First-principles data

Formula; Symmetry; Case; Functional; Remark; Result; measured
SrTmInO₄; Pmc2₁; -; DFT (r2SCAN); -; formation energy per atom -2.98 eV/atom; -
ThSn₆Ru₄Te₆; R3̄; nonmagnetic calculation; DFT (r2SCAN); -; formation energy per atom -0.40 eV/atom; -
In₃Ir₄Sb₃Te₆; R3; -; DFT (r2SCAN); -; "theoretical density 8.90 g/cm3; energy relative to the most stable decomposition products 63 meV/atom; atomisation energy per atom 3.95 eV/atom"; -
(1 0 0) titanium pyrophosphate surface; Pc; -; r2SCAN+rVV10; may be polar; surface energy 0.55 J/m^2; -
hexavanadium tridecaoxide; C2/m; -; r2SCAN+U; -; cell volume per atom 11.4 Å³/atom; volume 11.49 Å³/atom (diffraction)
CuNb₂HS₄; Pmma; -; HSE06+D3; -; formation energy per atom -0.97 eV/atom; -
AgScSe₂; R3̄m; temperature: 300, bands: hse06, carriers: holes, doping: 19; AMSET without the carriers' screening of phonons (r2SCAN's bands fitted to HSE06's, with spin-orbit coupling); -; "Seebeck coefficient calculated with AMSET at room temperature and a hole concentration of 10¹⁹ cm⁻³ 161 μV/K; maximum p-type power factor at room temperature from AMSET 2.5 μW/(cm K²); (S²σ)_max for hole doping along the highest-PF axis (AMSET, T = 300 K) 11.7 μW/(cm K²); p-type power factor anisotropy at room temperature (AMSET, best-axis peak over worst-axis value at the same doping) 1.7; peak p-type ZT at room temperature with an assumed lattice thermal conductivity 0.07"; -
BaMo₂O₆; Fm3̄m; -; r2SCAN+rVV10; -; "theoretical density 5.91 g/cm3; energy relative to the most stable decomposition products 88 meV/atom; atomisation energy per atom 5.97 eV/atom; DOS at the Fermi level 0.24 per eV per atom"; -
MgZnS2; Cmmm; -; hybrid DFT (HSE06); -; computed energy gap 3.76 eV; -
CsZnP; Cmce; -; hybrid DFT (HSE06); -; computed energy gap 1.46 eV; -
Ga₃OBr₅; P1̄; -; r2SCAN+rVV10; -; "theoretical density 4.00 g/cm3; energy relative to the most stable decomposition products 32 meV/atom; atomisation energy per atom 3.21 eV/atom"; -
(1 0 0) CuAsSe surface; Pnma; -; DFT (r2SCAN); -; surface energy 0.38 J/m^2; -
Be₄Si₃S₁₀; C222; -; r2SCAN+rVV10; -; formation energy per atom -0.94 eV/atom; -
(1 1 0) SbClF₆ surface; C2/m; -; r2SCAN+rVV10; -; surface energy 0.19 J/m^2; -
MgHf₃B₈; P6/mmm; -; DFT (r2SCAN); -; "theoretical density 9.07 g/cm3; energy relative to the most stable decomposition products 12 meV/atom; atomisation energy per atom 6.70 eV/atom; DOS at the Fermi level 0.09 per eV per atom"; -
Tl₂BaTe₂; R3̄m; -; rev-vdW-DF2; -; cell volume per atom 38.8 Å³/atom; -
SrPbLa2Ni2Ru2O12; P1; -; DFT (r2SCAN); -; "maximum magnetic moment on an individual atom 1.63 μ_B; energy gain of the FM state over the most stable alternative spin configuration -22 meV per magnetic atom"; -
Ge3SiO8; Immm; -; DFT (r2SCAN); -; cell volume per atom 9.0 Å³/atom; -
(2 1 0) MgInS₂ surface; Fd3̄m; -; DFT (r2SCAN); perhaps lowered by a distortion; surface energy 0.15 J/m^2; -
PdPbBi; I4mm; -; DFT (r2SCAN); -; "elastic shear modulus 15 GPa; Young's modulus of elasticity 40 GPa"; -
Mg2GeS4; Fd-3m; -; hybrid DFT (HSE06); -; computed energy gap 1.27 eV; -
V₃SiC; Cmcm; -; DFT (r2SCAN); -; total magnetic moment per atom 0.00 μB/atom; -
LiInF₂; I4/mcm; -; r2SCAN+rVV10; -; K_0 66 GPa; -
ilmenite nickel titanate; -; -; DFT (r2SCAN); -; cell volume per atom 10.0 Å³/atom; volume 10.08 Å³/atom (diffraction)